With our DFT code (r²SCAN), we obtain for diamond (C) containing 10^19 B atoms/cm³ after growth at 1700 °C a log10 of the hole concentration in cm⁻³ of 17.80, a log10 of the solubility limit in cm⁻³ of 20.28 and a thermodynamic supersaturation of -1.06 eV.
With DD-RSH-CAM with spin-orbit coupling, we obtain for trigonal Ca2I6Pb (space group P-31m) a computed energy by which the lowest direct gap exceeds the band gap with the DD-RSH-CAM functional of 0.00 eV.
Calculations on UIr2Si2 (space group P4/nmm) (no spin) with DFT-r2SCAN yield a density ρ of 13.78 g/cm3, an atomization energy per atom of 6.65 eV/atom and a D(EF) of 0.775 per eV per atom.
Calculations on the (11-1) surface of La2Ir2Al (space group C2/c) with RPBE yield a RPBE-calculated nitrogen adsorption energy ΔE_N* of -0.83 eV.
Calculations on NaMnO2 (space group Pmmn) with r²SCAN+U yield an atomic volume of 11 Å^3/atom. Measurements on it find a volume of 10.84 Å³/atom (diffraction).
Calculations on trigonal Cs2Ga4Li2Pt3 (space group P-3m1) with DFT-PBE yield a formation enthalpy of -0.5 eV/atom.
With DFT-r2SCAN, we obtain for orthorhombic AlRu2Y2 (001) (space group Immm) a surface energy per unit area of 1.3 J m⁻².
With DFT-r2SCAN, we obtain for orthorhombic CuScSi (space group Pnma) a formation enthalpy of -0.7 eV/atom.
Calculations on tetragonal Rh2Sb2Sr (space group I4/mmm) with r²SCAN+rVV10 yield a density ρ of 7.93 g/cm3, a formation energy ΔEcp relative to the most competing phases of 31 meV per atom, an atomization energy per atom of 4.57 eV/atom and a D(EF) of 0.59 per eV per atom.
Calculations on TiRe (B2) with the Re-richness parameter set to 0 with DFT-PBE yield a mean surface energy ⟨γ⟩ of 1.54 J m⁻² and a mean surface stress τ of 0.0133 N/m.
Calculations on CaF2-type CoSi2 (111) (treated as non-magnetic) with DFT-PBE yield a work function φ of 5.1 eV. Experiment gives CoSi2 (Fm-3m) a work function of 4.4 eV (approximate mid-value of reported values).
With r²SCAN+rVV10, we obtain for tetragonal AcBe4CsN4 (space group P4/nbm) a density ρ of 5.29 g/cm3, a formation energy ΔEcp relative to the most competing phases of -27 meV per atom and an atomization energy per atom of 5.09 eV/atom.
With DFT-HSE06, we obtain for trigonal Ba2F2Te (space group P-3m1) a computed band-gap energy of 3.0 eV.
With BEEF-vdW, we obtain for Li3Ba4AlP2 (space group R3m) a maximum local magnetic moment of 0.08 Bohr magnetons, a μ0M of 0.03 T and an absolute spin polarisation at the Fermi level of 3 %.
Calculations on the (11-20) surface of Rh3Zn2Ge (space group P-3m1) with RPBE yield a RPBE-calculated hydrogen adsorption energy ΔE_H* of -0.31 eV, a RPBE Ead(CH3) of 0.94 eV and a DFT-RPBE adsorption energy of atomic hydrogen minus that of CH3 of -1.25 eV.
With DFT-r2SCAN, we obtain for ZrP (space group Fm-3m) a formation enthalpy of -1.5 eV/atom.
With DFT-HSE06, we obtain for cubic Ca4P4Si (space group P-43n) a computed band-gap energy of 1.9 eV.
With DFT-PBE, we obtain for tetragonal As2BaNi2 (101) (treated as non-magnetic) a work function φ of 4.1 eV.
Calculations on rhombohedral Br2O2U (0001) (space group R-3m) with r²SCAN+rVV10 yield a surface energy per unit area of 0.1 J m⁻².
Calculations on Na2CaCl4 (space group Pbam) with DFT-PBEsol yield a magnetic moment per atom of 0.0 μ_B/atom.
Calculations on LaY2Pd (space group Pnma) with DFT-r2SCAN yield a formation enthalpy of -0.5 eV/atom.
Calculations on tetragonal As5K4Ru4Zn2 (space group I4/mmm) with r²SCAN+rVV10 yield a formation enthalpy of -0.3 eV/atom.
Calculations on cubic AsNiP (space group P2_13) with DFT-r2SCAN yield a density ρ of 6.24 g/cm3, a formation energy ΔEcp relative to the most competing phases of 32 meV per atom, an atomization energy per atom of 3.96 eV/atom and a D(EF) of 0.14 per eV per atom.
With r²SCAN+rVV10, against HSE06's band edges, we obtain for S-site P (P_S) in orthorhombic AgS2Y (space group Pnma) a donor CTL below the CB minimum of 2.81 eV, an acceptor ionization energy of 0.83 eV and a distance of the deepest charge transition level from the closer band edge of 0.83 eV.
Calculations on tetragonal Ba2HPd (100) (space group I4_1/amd) with DFT-r2SCAN yield a surface energy per unit area of 0.4 J m⁻².
Calculations on triclinic O5SeY2 (space group P-1) with DFT-r2SCAN yield a computed direct band gap of 4.55 eV.
With r²SCAN+rVV10, we obtain for orthorhombic Ba2N2Zn (100) (space group Ibam) a surface energy per unit area of 0.5 J m⁻².
Calculations on tetragonal GaLa2Rh2 (space group P4/mbm) with DFT-r2SCAN yield a density ρ of 8.31 g/cm3, a formation energy ΔEcp relative to the most competing phases of 107 meV per atom, an atomization energy per atom of 5.06 eV/atom and a D(EF) of 0.62 per eV per atom.
With HSE06 defect energies with mass action, we obtain for 10^20.6 cm⁻³ Ta-doped WSe2 from growth at 950 °C and anion share 0.6 a log10 of the hole concentration in cm⁻³ of 20.60 and a thermodynamic supersaturation of -0.172 eV.
Calculations on 60 nm P-doped Si (4×10²⁰ cm⁻³) on B-doped Si (5×10¹⁸ cm⁻³) after annealing at 1250 °C for 0.001 s with 3 times the interstitial concentration with VASP (LDA) yield a R_□ of 82.1 Ω/sq and a surface active concentration C_act of 35.4 10¹⁹ cm⁻³.
With PBEsol against the same mixture, we obtain for Dy5Pd2Bi (space group I4/mcm) (compare: mixture) a PBEsol decomposition energy ΔE_decomp (compound minus competing-phase mixture) of 1 meV per atom.
With DFT-HSE06, we obtain for cubic Cu3TaTe4 (space group P-43m) a computed direct band gap of 2.26 eV.